Calculated properties

crystal & symmetry & case & measured & method & remark & result \\
\hline
BaV2F6 & P-31m & (11-20) surface, 8.3 Å film & - & DFT (r2SCAN) & not the ground state & conduction band minimum below the vacuum level 2.14 eV \\
Ni5GeAs2 & - & (001) film, about 11 Å thick (on the ordered crystal's own axes), with Bi for the outermost As & - & hybrid DFT (HSE06) & - & theoretical band gap 0.00 eV \\
Al$_3$Ag(010) surface & #59 & 8.0 Å film & - & r2SCAN+rVV10 & doubtful & D(E) averaged from about 0.2 eV below to about 0.2 eV above E$_F$ 0.319 states/eV per atom \\
Pt$_4$CoFe$_3$(110) surface & #123 & 7.6 Å film & - & DFT (r2SCAN) & - & theoretical band gap 0.00 eV \\
Sn$_2$Au$_2$Ba & #129 & - & a = 4.793, c = 11.213 Å (273 K, diffraction) & DFT (r2SCAN) & - & a-axis lattice constant 4.839 Å; c-axis lattice parameter 11.26 Å; D$_{calc}$ 9.688 g/cm³; mean nearest-neighbour distance 2.954 Å; shortest interatomic contact 2.747 Å \\
Ga$_3$Co$_4$V & - & (100)-oriented slab, about 8 Å thick ({110} on the underlying cubic axes), with Cu for the outermost Co & - & DFT (r2SCAN) & - & D(E) averaged from about 0.2 eV below to about 0.2 eV above E$_F$ 0.499 states/eV per atom; degree of spin polarisation around E$_F$ 44.74 %; maximum local spin moment 1.119 μB \\
Cu$_{11}$ZnCa$_2$Ge$_4$ & #139 & - & - & DFT (PBEsol) & doubtful & ΔH$_{mix}$ relative to CaCu$_6$Ge$_2$ (P4/mmm) and CaZn$_6$Ge$_2$ (P4/mmm) -27.34 meV per atom \\
NbCuO$_3$ & #2 & - & - & r2SCAN+D3(BJ)-ATM & - & formation energy -2.09 eV/atom \\
HfTiTa2Ge2 & I4mm & Pb substituting for Ta, 1 in 10 & - & hybrid DFT (HSE06) & - & D(E) averaged from about 0.4 eV below to about 0.4 eV above E$_F$ 0.368 states/eV per atom \\
PtPdTi$_2$ & #12 & - & - & mBEEF & doubtful: it includes the strain energy of another functional's geometry & ΔH$_{mix}$ relative to TiPt (Pmma) and TiPd (Pmma) -10.95 meV per atom \\
lithium metasilicate (Li$_2$SiO$_3$) & #36 & (110) surface plane, 9.3 Å film & - & SevenNet-l3i5 (machine-learned potential) & - & specific surface energy 0.91 J/m^2 \\
Al$_4$CuCoRu$_2$(110) surface & #99 & 10.5 Å film & - & DFT (r2SCAN) & - & D(E) averaged from about 0.2 eV below to about 0.2 eV above E$_F$ 0.511 states/eV per atom; degree of spin polarisation around E$_F$ -7.27 %; maximum local spin moment 1.105 μB \\